Relaxed structures from a DFT study of Co on Ta's site in LiTaO3 (R3c)

They can include metastable forms and reference structures, such as a clean host or a free molecule. Learned potentials proposed many of the starting structures, and made any amorphous part.

A periodic cell (CoLi16O48Ta15, charge +2, net moment 4 μB), relaxed in HSE06 with forces of up to 0.21 eV/Å left:
80
Lattice="5.1374 -8.8982 0 -5.1374 -8.8982 0 -5.1374 -2.9661 -9.201" pbc="T T T"
Li -7.676 -16.288 -9.16
Li -2.578 -16.302 -9.166
Li -10.261 -11.856 -9.195
Li -5.117 -11.885 -9.165
Ta -5.136 -14.826 -8.494
Ta -7.748 -10.39 -8.468
Ta -2.529 -10.412 -8.462
Ta -5.12 -5.884 -8.46
O -4.282 -19.523 -7.526
O -4.097 -16.095 -7.512
O -6.759 -15.084 -7.523
O -1.605 -15.002 -7.492
O -4.548 -13.28 -7.525
O -6.756 -11.676 -7.47
O -1.479 -11.732 -7.493
O -4.177 -10.616 -7.503
O -1.902 -8.897 -7.482
O -7.097 -8.846 -7.512
O -4.111 -7.204 -7.499
O -4.516 -4.308 -7.492
Li -5.082 -17.745 -6.954
Li -2.646 -13.344 -6.959
Li -5.13 -8.895 -6.871
Li -2.551 -4.518 -6.93
Co 0.005 -11.855 -6.399
Ta -2.532 -16.315 -6.194
Ta -5.152 -11.837 -6.187
Ta -2.567 -7.448 -6.188
O -0.818 -13.107 -5.272
O -0.647 -10.57 -5.338
O -3.667 -3.071 -5.325
O -3.593 -17.593 -5.221
O -3.115 -14.728 -5.235
O -6.202 -13.14 -5.217
O -3.521 -12.107 -5.21
O -5.761 -10.315 -5.218
O -3.576 -8.726 -5.215
O -0.906 -7.708 -5.224
O -6.054 -7.628 -5.216
O -3.136 -5.884 -5.22
Li -5.122 -14.83 -4.695
Li -2.65 -10.407 -4.552
Li -5.056 -5.97 -4.574
Li -2.553 -19.195 -4.528
Ta -5.137 -8.891 -3.865
Ta -2.657 -13.345 -3.836
Ta 0.065 -8.794 -3.821
Ta -2.503 -4.541 -3.829
O 0.927 -13.54 -2.978
O -1.916 -11.803 -2.969
O 1.015 -10.21 -2.957
O -1.601 -9.131 -2.963
O -1.961 -2.923 -2.958
O -1.639 -18.009 -2.921
O -1.558 -14.619 -2.937
O -4.227 -13.544 -2.865
O -4.118 -10.197 -2.912
O -4.499 -7.349 -2.929
O 0.683 -7.341 -2.865
O -1.552 -5.792 -2.855
Li -2.502 -16.309 -2.256
Li 0.009 -11.857 -2.294
Li -2.59 -7.466 -2.267
Li -0.019 -2.918 -2.26
Ta -0.005 -14.818 -1.594
Ta -2.543 -10.38 -1.593
Ta 2.576 -10.396 -1.587
Ta 0.016 -5.924 -1.462
O -3.153 -8.827 -0.651
O -1.017 -16.118 -0.638
O -0.615 -13.285 -0.635
O -3.555 -11.653 -0.588
O 1.573 -11.688 -0.623
O -0.915 -10.59 -0.63
O 1.973 -8.866 -0.594
O -3.517 -6.141 -0.598
O -0.624 -4.389 -0.562
O -0.919 -1.715 -0.635
O -0.985 -7.236 -0.548
O 1.653 -6.134 -0.544

A periodic cell (CoLi16O48Ta15, charge +1, net moment 3 μB), relaxed in HSE06 with forces of up to 0.10 eV/Å left:
80
Lattice="5.1374 -8.8982 0 -5.1374 -8.8982 0 -5.1374 -2.9661 -9.201" pbc="T T T"
Li -2.57 -16.311 -9.168
Li -5.135 -11.871 -9.169
Li -2.555 -7.414 -9.17
Li 0.003 -11.865 -9.095
Ta -5.138 -14.831 -8.489
Ta -7.769 -10.396 -8.451
Ta -2.529 -10.434 -8.451
Ta -5.117 -5.873 -8.449
O -4.241 -19.534 -7.486
O -4.109 -16.112 -7.513
O -6.762 -15.076 -7.52
O -1.616 -15.018 -7.497
O -4.536 -13.294 -7.521
O -6.735 -11.686 -7.49
O -1.511 -11.701 -7.485
O -4.194 -10.613 -7.511
O -7.09 -8.852 -7.512
O -1.922 -8.883 -7.501
O -4.123 -7.224 -7.505
O -4.521 -4.355 -7.488
Li -5.095 -17.79 -6.932
Li -2.59 -13.317 -6.924
Li -5.136 -8.903 -6.883
Li -2.584 -4.493 -6.932
Co 0.001 -11.865 -6.334
Ta -2.536 -16.318 -6.198
Ta -5.152 -11.843 -6.197
Ta -2.58 -7.448 -6.199
O -0.841 -13.08 -5.264
O -0.633 -10.527 -5.266
O -3.663 -3.088 -5.265
O -3.584 -17.594 -5.216
O -3.117 -14.733 -5.237
O -6.215 -13.135 -5.228
O -3.52 -12.104 -5.212
O -5.766 -10.324 -5.223
O -3.576 -8.734 -5.217
O -0.922 -7.717 -5.232
O -6.057 -7.629 -5.215
O -3.16 -5.889 -5.223
Li -2.573 -19.232 -4.58
Li -5.129 -14.832 -4.621
Li -2.6 -10.417 -4.586
Li -5.086 -5.942 -4.597
Ta -5.137 -8.898 -3.87
Ta -2.644 -13.343 -3.846
Ta 0.045 -8.834 -3.844
Ta -2.537 -4.523 -3.846
O -1.964 -2.927 -2.952
O -1.641 -18.014 -2.921
O -1.56 -14.629 -2.938
O -4.225 -13.554 -2.893
O 0.923 -13.554 -2.949
O -1.923 -11.814 -2.948
O -4.126 -10.209 -2.915
O 1.003 -10.217 -2.943
O -1.613 -9.129 -2.945
O -4.501 -7.363 -2.921
O 0.652 -7.354 -2.895
O -1.559 -5.779 -2.888
Li 0.002 -11.867 -2.282
Li 2.601 -7.413 -2.255
Li -0.021 -2.945 -2.258
Li -2.577 -7.45 -2.249
Ta -0.009 -14.831 -1.586
Ta -2.557 -10.38 -1.587
Ta 2.573 -10.398 -1.587
Ta 0.002 -5.933 -1.474
O -1.017 -16.133 -0.629
O -0.624 -13.298 -0.629
O -3.563 -11.67 -0.596
O 1.565 -11.692 -0.623
O -0.928 -10.596 -0.622
O 1.958 -8.867 -0.605
O -3.175 -8.841 -0.634
O -1.003 -7.245 -0.576
O -3.521 -6.151 -0.595
O 1.644 -6.145 -0.577
O -0.631 -4.398 -0.584
O -0.928 -1.716 -0.63

A periodic cell (CoLi16O48Ta15, net moment 2 μB), relaxed in HSE06 with forces of up to 0.19 eV/Å left:
80
Lattice="5.1374 -8.8982 0 -5.1374 -8.8982 0 -5.1374 -2.9661 -9.201" pbc="T T T"
Li -5.134 -11.864 -9.176
Li -7.672 -7.421 -9.175
Li -2.557 -7.42 -9.178
Li 0.018 -11.88 -9.017
Ta -5.129 -14.835 -8.475
Ta -7.756 -10.388 -8.459
Ta -5.128 -5.896 -8.458
Ta -2.522 -10.42 -8.448
O -4.214 -19.527 -7.477
O -4.135 -16.134 -7.501
O -6.77 -15.051 -7.523
O -1.635 -15.058 -7.538
O -4.514 -13.302 -7.507
O -6.721 -11.681 -7.503
O -1.483 -11.652 -7.45
O -4.188 -10.612 -7.517
O -7.079 -8.848 -7.522
O -1.946 -8.85 -7.519
O -4.128 -7.236 -7.512
O -4.553 -4.385 -7.484
Li -5.139 -8.901 -6.884
Li -2.636 -4.434 -6.901
Li -2.464 -13.323 -6.83
Li -0.022 -8.996 -6.828
Ta -2.555 -16.323 -6.191
Ta -5.148 -11.853 -6.197
Co 0.009 -11.845 -6.203
Ta -2.571 -7.423 -6.197
O -1.003 -13.068 -5.271
O -0.639 -10.365 -5.27
O -3.748 -3.114 -5.293
O -3.562 -17.612 -5.208
O -3.138 -14.756 -5.241
O -6.223 -13.13 -5.227
O -3.545 -12.074 -5.192
O -5.764 -10.317 -5.231
O -3.57 -8.714 -5.217
O -0.937 -7.654 -5.223
O -6.061 -7.622 -5.218
O -3.196 -5.854 -5.246
Li -0.002 -14.765 -4.665
Li -2.563 -19.241 -4.583
Li -5.092 -14.846 -4.57
Li -2.533 -10.418 -4.627
Ta -2.551 -13.321 -3.901
Ta -5.127 -8.893 -3.875
Ta -0.003 -8.928 -3.902
Ta -2.545 -4.537 -3.848
O -1.976 -2.922 -2.977
O -1.634 -18.011 -2.92
O -1.538 -14.64 -2.941
O -4.187 -13.59 -2.936
O 0.93 -13.556 -2.934
O -1.941 -11.813 -2.903
O -4.136 -10.203 -2.905
O 1.01 -10.217 -2.926
O -1.636 -9.127 -2.933
O -4.491 -7.37 -2.913
O 0.618 -7.39 -2.926
O -1.575 -5.78 -2.902
Li -0.002 -11.872 -2.307
Li 2.577 -7.422 -2.291
Li 0.001 -2.986 -2.274
Li -2.567 -7.46 -2.233
Ta -0.004 -14.838 -1.589
Ta -2.558 -10.382 -1.579
Ta 2.574 -10.394 -1.586
Ta 0.042 -5.958 -1.538
O -0.998 -16.137 -0.611
O -0.617 -13.301 -0.627
O -3.563 -11.675 -0.592
O 1.573 -11.693 -0.618
O -0.926 -10.59 -0.612
O 1.973 -8.869 -0.595
O -3.182 -8.84 -0.622
O -0.991 -7.237 -0.594
O 1.668 -6.16 -0.607
O -3.505 -6.149 -0.605
O -0.602 -4.41 -0.635
O -0.926 -1.723 -0.635

A periodic cell (CoLi16O48Ta15, charge -2), relaxed in HSE06 with forces of up to 0.22 eV/Å left:
80
Lattice="5.1374 -8.8982 0 -5.1374 -8.8982 0 -5.1374 -2.9661 -9.201" pbc="T T T"
Li -5.148 -11.818 -9.199
Li -2.597 -7.455 -9.199
Li -7.65 -7.427 -9.2
Li 0.002 -11.862 -8.978
Ta -5.141 -14.832 -8.469
Ta -7.739 -10.394 -8.469
Ta -2.544 -10.41 -8.465
Ta -5.123 -5.896 -8.467
O -4.159 -19.573 -7.461
O -4.153 -16.148 -7.501
O -1.646 -15.066 -7.534
O -6.771 -15.019 -7.504
O -4.482 -13.313 -7.509
O -6.677 -11.69 -7.53
O -1.517 -11.614 -7.458
O -4.199 -10.597 -7.513
O -7.077 -8.854 -7.516
O -1.943 -8.831 -7.54
O -4.132 -7.24 -7.511
O -4.592 -4.406 -7.457
Li -5.138 -8.9 -6.911
Li -2.411 -13.295 -6.842
Li -0.027 -9.053 -6.843
Li -2.688 -4.351 -6.836
Co 0.002 -11.862 -6.268
Ta -2.573 -16.316 -6.186
Ta -5.132 -11.874 -6.187
Ta -2.566 -7.414 -6.187
O -3.541 -17.617 -5.2
O -3.189 -14.788 -5.228
O -6.142 -13.166 -5.225
O -1.03 -13.093 -5.211
O -3.523 -12.054 -5.194
O -0.547 -10.354 -5.207
O -5.773 -10.335 -5.225
O -3.565 -8.733 -5.22
O -6.063 -7.621 -5.218
O -0.938 -7.64 -5.224
O -3.204 -5.917 -5.204
O -3.553 -3.243 -5.209
Li 0.002 -14.749 -4.666
Li -2.496 -10.419 -4.656
Li 2.505 -10.425 -4.665
Li 0.002 -5.933 -4.509
Ta -2.472 -13.333 -3.956
Ta -0.029 -8.99 -3.952
Ta -2.63 -4.376 -3.952
Ta -5.14 -8.901 -3.879
O -1.627 -17.989 -2.903
O -1.537 -14.666 -2.922
O -4.162 -13.58 -2.935
O 0.939 -13.567 -2.886
O -1.944 -11.82 -2.885
O -4.152 -10.21 -2.9
O 1.011 -10.202 -2.883
O -1.655 -9.129 -2.924
O -4.487 -7.386 -2.906
O 0.601 -7.394 -2.937
O -1.565 -5.717 -2.936
O -1.934 -2.895 -2.927
Li 0 -11.868 -2.307
Li -2.519 -7.376 -2.286
Li 2.511 -7.394 -2.282
Li 0.013 -3.028 -2.285
Ta 0.002 -5.933 -1.651
Ta -0.003 -14.84 -1.587
Ta -2.568 -10.377 -1.587
Ta 2.576 -10.387 -1.587
O -0.996 -16.142 -0.606
O -0.628 -13.306 -0.613
O -3.561 -11.671 -0.583
O 1.574 -11.691 -0.608
O -0.932 -10.588 -0.607
O -3.203 -8.857 -0.608
O 1.955 -8.87 -0.589
O -1.027 -7.221 -0.631
O 1.633 -6.179 -0.628
O -3.522 -6.147 -0.582
O -0.6 -4.393 -0.633
O -0.933 -1.692 -0.603

A periodic cell (CoLi16O48Ta15, charge -3, net moment 3 μB), relaxed in HSE06 with forces of up to 0.15 eV/Å left:
80
Lattice="5.1374 -8.8982 0 -5.1374 -8.8982 0 -5.1374 -2.9661 -9.201" pbc="T T T"
Li 0.005 -11.869 -8.922
Ta -5.139 -14.833 -8.472
Ta -7.723 -10.373 -8.474
Ta -2.566 -10.4 -8.47
Ta -5.12 -5.922 -8.473
O -4.172 -19.445 -7.571
O -1.616 -11.688 -7.574
O -4.474 -4.459 -7.574
O -4.145 -16.145 -7.509
O -1.64 -15.062 -7.519
O -6.771 -15.028 -7.51
O -4.489 -13.309 -7.516
O -6.682 -11.685 -7.517
O -4.222 -10.585 -7.518
O -7.053 -8.84 -7.521
O -1.942 -8.838 -7.526
O -4.128 -7.266 -7.517
Li -5.136 -8.898 -6.912
Li -2.39 -13.308 -6.824
Li -0.048 -9.07 -6.818
Li -2.69 -4.324 -6.818
Ta -2.585 -16.311 -6.183
Ta -5.129 -11.884 -6.184
Co 0.003 -11.864 -6.18
Ta -2.556 -7.407 -6.18
O -3.547 -17.629 -5.207
O -3.235 -14.817 -5.211
O -1.087 -13.263 -5.185
O -6.097 -13.189 -5.21
O -3.509 -12.053 -5.203
O -5.763 -10.337 -5.216
O -0.664 -10.229 -5.178
O -3.567 -8.723 -5.21
O -6.072 -7.627 -5.209
O -0.939 -7.587 -5.207
O -3.212 -5.907 -5.212
O -3.384 -3.209 -5.18
Li 0 -14.778 -4.665
Li -2.521 -10.401 -4.652
Li -2.607 -1.512 -4.66
Li 0.002 -5.932 -4.483
Ta -2.48 -13.344 -3.93
Ta -0.041 -8.975 -3.93
Ta -5.139 -8.899 -3.887
Ta -2.612 -4.373 -3.926
O -1.629 -17.996 -2.908
O -1.568 -14.675 -2.872
O -4.205 -13.571 -2.945
O 0.925 -13.555 -2.902
O -1.928 -11.813 -2.902
O -4.146 -10.207 -2.906
O 1.009 -10.219 -2.898
O -1.649 -9.096 -2.872
O -4.493 -7.381 -2.913
O 0.63 -7.371 -2.944
O -1.556 -5.758 -2.945
O -1.908 -2.916 -2.876
Li 0.001 -11.865 -2.303
Li -2.515 -7.368 -2.267
Li 2.504 -7.393 -2.262
Li 0.021 -3.031 -2.262
Ta 0.001 -5.932 -1.654
Ta 0.001 -14.844 -1.585
Ta -2.573 -10.376 -1.585
Ta 2.579 -10.382 -1.582
O -1.012 -7.24 -0.654
O 1.637 -6.157 -0.65
O -0.623 -4.403 -0.651
O -0.991 -16.132 -0.606
O -0.621 -13.303 -0.611
O -3.566 -11.714 -0.639
O 1.568 -11.686 -0.605
O -0.936 -10.597 -0.603
O -3.201 -8.87 -0.603
O 1.92 -8.848 -0.641
O -3.483 -6.129 -0.637
O -0.942 -1.691 -0.601
Li -0.021 -8.851 -0.007
Li -2.511 -4.451 -0.002
Li 2.545 -4.496 -0.002

A periodic cell (CoLi16O48Ta15, charge -2, net moment 2 μB), relaxed in HSE06 with forces of up to 0.11 eV/Å left:
80
Lattice="5.1374 -8.8982 0 -5.1374 -8.8982 0 -5.1374 -2.9661 -9.201" pbc="T T T"
Li -5.153 -11.825 -9.196
Li -2.59 -7.456 -9.2
Li -7.659 -7.425 -9.197
Li -0.014 -11.885 -8.976
Ta -5.139 -14.833 -8.471
Ta -7.744 -10.401 -8.456
Ta -2.556 -10.405 -8.471
Ta -5.121 -5.925 -8.478
O -4.15 -16.146 -7.499
O -1.641 -15.071 -7.534
O -6.773 -15.03 -7.511
O -4.489 -13.312 -7.511
O -6.685 -11.693 -7.52
O -1.557 -11.664 -7.523
O -4.209 -10.596 -7.519
O -7.081 -8.863 -7.509
O -1.94 -8.845 -7.531
O -4.129 -7.264 -7.52
O -4.523 -4.45 -7.536
O -4.179 -19.56 -7.436
Li -2.413 -13.309 -6.854
Li -5.138 -8.906 -6.903
Li -0.037 -9.035 -6.82
Li -2.68 -4.364 -6.834
Ta -2.57 -16.316 -6.188
Ta -5.129 -11.875 -6.184
Co 0.005 -11.853 -6.223
Ta -2.563 -7.414 -6.185
O -3.547 -17.609 -5.196
O -3.17 -14.774 -5.233
O -6.12 -13.175 -5.217
O -1 -13.091 -5.216
O -3.51 -12.047 -5.201
O -5.769 -10.336 -5.223
O -0.627 -10.275 -5.195
O -3.568 -8.727 -5.214
O -6.062 -7.621 -5.216
O -0.938 -7.608 -5.216
O -3.207 -5.91 -5.211
O -3.487 -3.231 -5.204
Li 0.005 -14.752 -4.675
Li 2.518 -10.418 -4.662
Li -2.518 -10.394 -4.64
Li 0.017 -5.929 -4.51
Ta -2.483 -13.318 -3.94
Ta -0.038 -8.976 -3.931
Ta -5.139 -8.897 -3.881
Ta -2.617 -4.386 -3.932
O -1.63 -17.992 -2.908
O -1.538 -14.655 -2.927
O -4.156 -13.569 -2.943
O 0.944 -13.565 -2.885
O -1.93 -11.807 -2.895
O -4.147 -10.206 -2.905
O 1.005 -10.211 -2.896
O -1.654 -9.102 -2.887
O -4.489 -7.383 -2.904
O 0.613 -7.372 -2.939
O -1.556 -5.735 -2.938
O -1.925 -2.904 -2.915
Li 0.005 -11.867 -2.296
Li -2.528 -7.377 -2.275
Li 2.517 -7.392 -2.285
Li 0.016 -3.023 -2.286
Ta -0.004 -14.841 -1.585
Ta -2.571 -10.375 -1.582
Ta 2.575 -10.387 -1.586
Ta -0.002 -5.944 -1.637
O -0.617 -4.406 -0.654
O -0.998 -16.14 -0.612
O -0.628 -13.305 -0.615
O -3.563 -11.7 -0.623
O 1.566 -11.691 -0.61
O -0.938 -10.589 -0.601
O -3.213 -8.864 -0.591
O 1.936 -8.862 -0.615
O -1.032 -7.226 -0.618
O -3.524 -6.153 -0.576
O 1.636 -6.169 -0.641
O -0.942 -1.701 -0.61

A periodic cell (CoLi16O48Ta15, charge -2, net moment 4 μB), relaxed in HSE06:
80
Lattice="5.1374 -8.8982 0 -5.1374 -8.8982 0 -5.1374 -2.9661 -9.201" pbc="T T T"
Li -5.148 -11.834 -9.197
Li -2.589 -7.454 -9.198
Li -0.015 -11.876 -8.943
Ta -5.14 -14.835 -8.477
Ta -7.751 -10.394 -8.454
Ta -2.561 -10.399 -8.471
Ta -5.117 -5.915 -8.472
O -4.194 -19.522 -7.509
O -4.143 -16.14 -7.506
O -1.633 -15.059 -7.527
O -6.77 -15.03 -7.512
O -4.494 -13.304 -7.522
O -6.693 -11.688 -7.511
O -1.587 -11.671 -7.538
O -4.218 -10.588 -7.523
O -7.076 -8.854 -7.518
O -1.94 -8.841 -7.531
O -4.127 -7.258 -7.518
O -4.498 -4.439 -7.535
Li -2.449 -13.308 -6.86
Li -5.138 -8.899 -6.909
Li -0.036 -9.046 -6.824
Li -2.671 -4.361 -6.821
Ta -2.573 -16.312 -6.188
Ta -5.131 -11.877 -6.189
Co -0.031 -11.923 -6.157
Ta -2.561 -7.41 -6.184
O -3.545 -17.612 -5.202
O -3.186 -14.782 -5.228
O -6.109 -13.179 -5.214
O -1.015 -13.156 -5.225
O -3.497 -12.057 -5.219
O -5.762 -10.338 -5.22
O -0.607 -10.286 -5.192
O -3.564 -8.727 -5.215
O -6.063 -7.626 -5.219
O -0.936 -7.614 -5.217
O -3.203 -5.905 -5.212
O -3.45 -3.209 -5.19
Li -2.509 -10.396 -4.66
Li 0.005 -14.786 -4.641
Li 2.528 -10.41 -4.645
Li 0.001 -5.943 -4.508
Ta -2.531 -13.33 -3.906
Ta -0.028 -8.971 -3.926
Ta -5.138 -8.902 -3.887
Ta -2.609 -4.379 -3.927
O -1.627 -17.997 -2.912
O -1.552 -14.652 -2.918
O -4.175 -13.555 -2.943
O 0.937 -13.56 -2.9
O -1.925 -11.809 -2.913
O -4.143 -10.206 -2.906
O 1.011 -10.207 -2.893
O -1.647 -9.103 -2.894
O -4.496 -7.375 -2.917
O 0.62 -7.364 -2.945
O -1.553 -5.739 -2.937
O -1.915 -2.909 -2.896
Li 0.007 -11.865 -2.294
Li -2.531 -7.376 -2.281
Li 2.514 -7.395 -2.271
Li 0.007 -3.011 -2.253
Ta 0.002 -14.842 -1.586
Ta -2.572 -10.372 -1.585
Ta 2.58 -10.381 -1.581
Ta -0.017 -5.956 -1.621
O -1 -16.13 -0.615
O -0.622 -13.302 -0.619
O -3.563 -11.7 -0.629
O 1.571 -11.687 -0.608
O -0.936 -10.595 -0.61
O -3.201 -8.864 -0.602
O 1.934 -8.852 -0.627
O -1.019 -7.24 -0.632
O 1.634 -6.159 -0.648
O -3.505 -6.146 -0.609
O -0.613 -4.404 -0.645
O -0.935 -1.693 -0.604
Li -2.52 -4.453 0

A periodic cell (CoLi16O48Ta15, net moment 4 μB), relaxed in HSE06 with forces of up to 0.23 eV/Å left:
80
Lattice="5.1374 -8.8982 0 -5.1374 -8.8982 0 -5.1374 -2.9661 -9.201" pbc="T T T"
Li -5.129 -11.889 -9.182
Li -7.662 -7.429 -9.192
Li -2.565 -7.418 -9.164
Li -0.018 -11.936 -9.055
Ta -5.126 -14.85 -8.482
Ta -2.551 -10.4 -8.464
Ta -5.114 -5.928 -8.477
Ta -7.773 -10.417 -8.441
O -4.486 -4.427 -7.557
O -4.137 -16.13 -7.488
O -6.777 -15.059 -7.539
O -1.629 -15.06 -7.537
O -4.52 -13.304 -7.513
O -6.734 -11.702 -7.484
O -1.565 -11.686 -7.534
O -4.218 -10.604 -7.523
O -7.116 -8.878 -7.498
O -1.936 -8.858 -7.506
O -4.124 -7.258 -7.515
O -4.252 -19.589 -7.431
Li -7.734 -13.423 -7.032
Li -2.542 -13.34 -6.929
Li -5.135 -8.898 -6.891
Li -0.039 -9.011 -6.794
Co -0.035 -11.856 -6.275
Ta -2.547 -16.315 -6.189
Ta -5.139 -11.855 -6.196
Ta -2.56 -7.416 -6.185
O -0.835 -12.953 -5.331
O -3.555 -17.554 -5.172
O -3.098 -14.709 -5.25
O -6.177 -13.136 -5.206
O -3.496 -12.075 -5.221
O -5.747 -10.322 -5.227
O -0.622 -10.261 -5.216
O -3.558 -8.714 -5.204
O -6.049 -7.626 -5.224
O -0.939 -7.592 -5.203
O -3.192 -5.843 -5.246
O -3.542 -3.033 -5.169
Li -2.51 -10.402 -4.658
Li -5.091 -5.921 -4.6
Li -2.538 -19.19 -4.534
Li 0.06 -6.012 -4.545
Ta -2.644 -13.314 -3.855
Ta -0.046 -8.976 -3.929
Ta -5.12 -8.903 -3.876
Ta -2.525 -4.506 -3.844
O -1.533 -14.605 -2.981
O -1.634 -18.017 -2.932
O -4.209 -13.55 -2.917
O 0.939 -13.548 -2.941
O -1.925 -11.797 -2.94
O -4.137 -10.204 -2.902
O 1.011 -10.212 -2.91
O -1.649 -9.092 -2.881
O -4.497 -7.359 -2.922
O 0.607 -7.342 -2.919
O -1.578 -5.786 -2.88
O -1.951 -2.93 -2.923
Li 0.001 -11.868 -2.296
Li 2.538 -7.421 -2.341
Li -2.586 -7.457 -2.235
Li -0.024 -2.975 -2.202
Ta -0.009 -14.837 -1.589
Ta -2.564 -10.381 -1.583
Ta 2.571 -10.385 -1.58
Ta 0.006 -6.017 -1.533
O -1.019 -16.123 -0.639
O -0.621 -13.296 -0.635
O -3.561 -11.704 -0.632
O 1.567 -11.691 -0.608
O -0.937 -10.595 -0.606
O -3.211 -8.861 -0.594
O 1.942 -8.86 -0.615
O -1.028 -7.259 -0.551
O -3.53 -6.167 -0.582
O 1.647 -6.147 -0.608
O -0.614 -4.426 -0.646
O -0.93 -1.717 -0.633

A periodic cell (CoLi16O48Ta15, charge -1, net moment 3 μB), relaxed in HSE06 with forces of up to 0.20 eV/Å left:
80
Lattice="5.1374 -8.8982 0 -5.1374 -8.8982 0 -5.1374 -2.9661 -9.201" pbc="T T T"
Li -5.142 -11.846 -9.187
Li -7.673 -7.422 -9.197
Li -2.578 -7.441 -9.188
Li 0.01 -11.902 -8.987
Ta -5.14 -14.831 -8.474
Ta -7.744 -10.403 -8.459
Ta -2.534 -10.416 -8.456
Ta -5.112 -5.911 -8.473
O -4.513 -4.428 -7.557
O -4.138 -16.141 -7.509
O -1.63 -15.066 -7.534
O -6.772 -15.038 -7.516
O -4.493 -13.313 -7.508
O -6.685 -11.69 -7.526
O -4.189 -10.606 -7.51
O -7.078 -8.863 -7.514
O -1.931 -8.857 -7.519
O -4.121 -7.261 -7.526
O -4.179 -19.554 -7.444
O -1.512 -11.661 -7.45
Li -5.13 -8.905 -6.896
Li -2.668 -4.382 -6.868
Li -2.449 -13.327 -6.844
Li -0.009 -8.997 -6.832
Ta -2.563 -16.314 -6.195
Ta -5.136 -11.871 -6.188
Co -0.024 -11.815 -6.163
Ta -2.563 -7.417 -6.189
O -3.561 -17.603 -5.21
O -3.148 -14.761 -5.239
O -6.175 -13.148 -5.229
O -0.972 -13.101 -5.239
O -3.519 -12.065 -5.197
O -5.768 -10.332 -5.228
O -0.613 -10.306 -5.215
O -3.567 -8.723 -5.217
O -6.063 -7.626 -5.219
O -0.94 -7.612 -5.213
O -3.211 -5.897 -5.221
O -3.604 -3.209 -5.23
Li 0.002 -14.777 -4.659
Li 2.518 -10.402 -4.669
Li -2.538 -10.39 -4.628
Li 0.013 -5.917 -4.537
Ta -2.523 -13.325 -3.91
Ta -5.14 -8.895 -3.88
Ta -0.022 -8.932 -3.907
Ta -2.614 -4.443 -3.909
O -1.963 -2.902 -2.957
O -1.63 -17.995 -2.908
O -1.545 -14.651 -2.925
O -4.162 -13.571 -2.941
O 0.938 -13.57 -2.883
O -1.92 -11.804 -2.92
O -4.137 -10.207 -2.915
O 1 -10.191 -2.898
O -1.644 -9.101 -2.905
O -4.495 -7.378 -2.908
O 0.62 -7.366 -2.937
O -1.569 -5.724 -2.933
Li 0.006 -11.861 -2.285
Li -2.546 -7.396 -2.271
Li 2.542 -7.401 -2.283
Li 0 -3.002 -2.292
Ta -0.008 -14.848 -1.577
Ta -2.571 -10.377 -1.583
Ta 2.575 -10.386 -1.589
Ta 0.009 -5.949 -1.591
O -0.617 -4.409 -0.654
O -0.998 -16.152 -0.6
O -0.629 -13.313 -0.612
O -3.56 -11.705 -0.636
O 1.563 -11.692 -0.623
O -0.935 -10.598 -0.611
O -3.2 -8.864 -0.601
O 1.96 -8.872 -0.587
O -1.016 -7.23 -0.621
O -3.52 -6.16 -0.585
O 1.64 -6.173 -0.615
O -0.936 -1.717 -0.63

A periodic cell (CoLi16O48Ta15, charge -1, net moment 1 μB), relaxed in HSE06 with forces of up to 0.11 eV/Å left:
80
Lattice="5.1374 -8.8982 0 -5.1374 -8.8982 0 -5.1374 -2.9661 -9.201" pbc="T T T"
Li -5.141 -11.839 -9.192
Li -2.585 -7.437 -9.193
Li 0.01 -11.883 -8.981
Ta -5.138 -14.832 -8.473
Ta -7.749 -10.396 -8.457
Ta -2.535 -10.413 -8.457
Ta -5.132 -5.896 -8.455
O -4.141 -16.141 -7.505
O -1.639 -15.058 -7.534
O -6.771 -15.035 -7.512
O -4.496 -13.307 -7.514
O -6.688 -11.685 -7.528
O -4.194 -10.603 -7.516
O -7.08 -8.854 -7.522
O -1.943 -8.843 -7.535
O -4.13 -7.233 -7.515
O -4.184 -19.564 -7.442
O -1.504 -11.635 -7.443
O -4.577 -4.384 -7.45
Li -5.134 -8.902 -6.901
Li -2.44 -13.311 -6.833
Li -0.02 -9.027 -6.834
Li -2.677 -4.372 -6.849
Ta -2.566 -16.319 -6.19
Ta -5.137 -11.869 -6.19
Co 0.005 -11.868 -6.206
Ta -2.565 -7.421 -6.188
O -3.552 -17.613 -5.206
O -3.155 -14.767 -5.24
O -6.171 -13.151 -5.233
O -0.986 -13.083 -5.235
O -3.518 -12.064 -5.202
O -0.562 -10.393 -5.231
O -5.768 -10.33 -5.232
O -3.568 -8.731 -5.222
O -0.934 -7.66 -5.23
O -6.061 -7.626 -5.223
O -3.197 -5.906 -5.215
O -3.588 -3.205 -5.233
Li 0.002 -14.763 -4.675
Li -2.512 -10.413 -4.655
Li 2.518 -10.42 -4.667
Li 0.003 -5.937 -4.533
Ta -2.513 -13.322 -3.922
Ta -0.011 -8.967 -3.922
Ta -5.14 -8.9 -3.88
Ta -2.622 -4.416 -3.924
O -1.631 -17.997 -2.91
O -1.539 -14.654 -2.937
O -4.161 -13.577 -2.938
O 0.933 -13.565 -2.894
O -1.936 -11.813 -2.897
O -4.143 -10.207 -2.905
O 1.008 -10.201 -2.887
O -1.648 -9.125 -2.933
O -4.494 -7.38 -2.911
O 0.598 -7.391 -2.942
O -1.569 -5.708 -2.934
O -1.95 -2.9 -2.947
Li 0.003 -11.866 -2.289
Li -2.539 -7.395 -2.288
Li 2.531 -7.404 -2.294
Li 0.008 -3.007 -2.274
Ta -0.008 -14.843 -1.587
Ta -2.569 -10.373 -1.584
Ta 2.583 -10.39 -1.585
Ta 0.006 -5.939 -1.597
O -1.004 -16.141 -0.605
O -0.627 -13.305 -0.62
O -3.565 -11.666 -0.586
O 1.571 -11.691 -0.617
O -0.932 -10.591 -0.614
O -3.2 -8.852 -0.606
O 1.965 -8.869 -0.591
O -1.023 -7.223 -0.626
O -3.523 -6.155 -0.587
O 1.633 -6.173 -0.624
O -0.598 -4.393 -0.632
O -0.926 -1.696 -0.606
Li -2.53 -4.457 0
